{"formula": "tetragonal MgBaSbH", "sg": "P4/nmm, tetragonal", "xc": "PBEsol+D3", "lowest q = 0 optical phonon frequency ν_opt (minus sign if imaginary) [cm⁻¹]": 71.07}
{"formula": "wurtzstannite HgCu2GeS4", "case": "pressurized to 12 GPa", "xc": "r2SCAN", "volume [Å^3/atom]": 17.7, "measured": "HgCu2GeS4 (I-42m) at ambient pressure: volume 19.84 Å³/atom (diffraction)"}